When tetragonal thallium indium ditelluride (at 6 GPa) is calculated with r²SCAN (remark: doubtful: the gap is so narrow that the bands may be crossed or inverted), the theoretical band gap is 0.08 eV. Experimentally, TlInTe2 (I4/mcm) at ambient pressure has a band gap of 0.86 eV (indirect). We ran PBEsol on Sr₄Sn₄As₃P (space group Cm, no. 8) and found that its density of states within about 0.4 eV of the Fermi level is 0.419 states/eV per atom and its highest zone-centre vibration of the computed cell is 250.2 cm⁻¹. We ran r2SCAN+SOC on NaAg₂YCl₆ (space group R3̄, no. 148) and found that its theoretical smallest direct gap is 3.746 eV. When LaHfAu₂Ga₂ (space group P6̄m2, no. 187) is calculated with PET-OMat-S (machine-learned potential) (remark: without LO-TO splitting), the highest zone-center phonon is 200 cm⁻¹. We ran HSE06 on Heusler MgNi₂Sb and found that its volume is 14.2 Å³ per atom. Experimentally, it has a volume of 13.84 Å³/atom (diffraction). We ran HSE06+D3(BJ) on V₂MoTe₆ (space group C2/m, no. 12) (remark: doubtful) and found that its density of states within about 0.2 eV of the Fermi level is 0.228 states/eV per atom. We ran PBEsol on La6As2SbBiP2 (space group C2/m) and found that its longitudinal speed of sound in a polycrystal is 4.264 km/s, its transverse speed of sound in a polycrystal is 2.430 km/s and its elastic Debye temperature is 259.1 K. When Pt2Al (space group Fm-3m) is calculated with HSE12s, the density of states within about 0.2 eV of the Fermi level is 0.249 states/eV per atom and the mean Fermi velocity is 11.86 10⁵ m/s. We ran r²SCAN on YAl3N4 (space group I-42m) and found that its volume is 12.1 Å³ per atom. When Fe7Ga (space group I4/mmm) is calculated with r2SCAN+rVV10, the magnetic moment is 2.22 μB per atom. When tungstenite (tungsten disulfide) (space group P6₃/mmc, no. 194) is calculated with rev-vdW-DF2 (remark: doubtful: two programs disagree under rev-vdW-DF2), the mean lattice thermal conductivity at 300 K with a single isotope of each element is 162.4 W/(m K). When Ca₃ZnAl₃Ga₂ (space group P6̄2m, no. 189) is calculated with PBEsol, the theoretical band gap is 0.00 eV. We ran MACE-MPA-0 (machine-learned potential) on Ag₂CdSnS₄ (space group I4̄2m, no. 121) and found that its highest zone-centre vibration of the computed cell is 303.1 cm⁻¹. We ran PBEsol on KNaLiSb (space group R3m, no. 160) (remark: doubtful: the gap is so narrow that the bands may be inverted) and found that its hole mass (harmonic mean over directions) is 0.494 m_e. When In₂SnS (space group R3̄m, no. 166) is calculated with PBEsol, the theoretical band gap is 0.00 eV. We ran r2SCAN+D3(BJ) on LaZnPO (space group R-3m) (remark: without LO-TO splitting) and found that its highest zone-center phonon is 420 cm⁻¹.